## NiIr2Se4 in C2/m
r2SCAN results
ΔH$_f$: -0.27 eV/atom

## SrAg$_2$SiS$_4$ in #23
HSE06 results
computed minimum direct band gap: 2.09 eV
computed band gap including spin-orbit coupling: 1.69 eV
experiment: SrAg2SiS4 (tetragonal Ag2BaGeS4 type, I-42m): band gap 2.08 eV (powder, diffuse reflectance)